* W3Ta2S5Se5 (Cm, monoclinic), neutral sulfur vacancy (V_S) (site 2 of 5), supercell size: 30 atoms: HSE06+D3(BJ) density of states within about 0.4 eV of the Fermi level 0.187 states/eV per atom
* Ga6P5As (C2, monoclinic): hybrid DFT (HSE06) lattice constant a 12.30 Å, lattice constant b 5.500 Å, lattice constant c 7.779 Å, density 4.312 g/cm³, mean distance to the nearest neighbour 2.372 Å, β of the conventional cell 108.4 °
* PtNi3Ta4Si4 (P-43m, cubic): DFT (LDA) (remark: doubtful: it includes the strain energy of another functional's geometry) energy of mixing from TaPtSi and TaNiSi in the F-43m structure 0.281 meV/atom
* Sn2Ag4Ba3(010) (C2/m, monoclinic), 9.6 Å thick: DFT-PBEsol mean distance to the nearest neighbour 2.941 Å, distance between the film's outermost nuclei 7.528 Å, shortest distance between two atoms 2.706 Å
* Y3C2, (11-20)-oriented slab, ca. 7 Å thick: rev-vdW-DF2 computed band gap 0.0 eV
* AgBa8As5 (I-4, tetragonal), neutral silver on the arsenic site (Ag_As) (site 2 of 2), supercell size: 28 atoms: DFT-PBEsol (remark: doubtful: the moment doesn't fit the electron count, so bands are partly filled on this k-mesh) computed widest gap near the Fermi level 0.613 eV, computed gap between filled and empty levels 0.000 eV
* MoTiC(110) (I41md, tetragonal), 7.5 Å thick: DFT-PBEsol surface energy 3.1 J/m2
* W3Mo3RuIr (R3): DFT (r2SCAN) density of states within about 0.4 eV of the Fermi level 0.961 states/eV per atom
* MoTa3, (100)-oriented slab, thickness ≈ 9 Å, indexed as {110} in the underlying cubic cell, V substituted for the outermost Mo: DFT-PBEsol density of states within about 0.2 eV of the Fermi level 1.235 states/eV per atom
* Zr3HfSb2P2(11-20) (P3m1, trigonal), 5.7 Å thick: DFT (r2SCAN) surface energy 1.5 J/m2
* Ge11Si5 (P1, triclinic), carbon substitutional on germanium (C_Ge) (site 1 of 11), 1/44 substitution: TASK computed widest gap near the Fermi level 0.919 eV, computed gap between filled and empty levels 0.919 eV
* NiO (Fm-3m, cubic): v2-sregTM (remark: not the ground state) largest spin moment on one atom 1.671 μB; vs measured: ordered moment = 1.77 μB (rocksalt (cubic), antiferromagnetic, for Ni)